At the PBEsol ΔSCF, scaled to measurement level, LaZn2PN4 (I-42m) shows an estimated energy of Ce³⁺'s lowest 4f-5d absorption of 2.96 eV.
At the PBEsol ΔSCF, scaled to measurement level, orthorhombic BaZnGeS4 (I222) shows an estimated energy of Ce³⁺'s lowest 4f-5d absorption of 3.34 eV.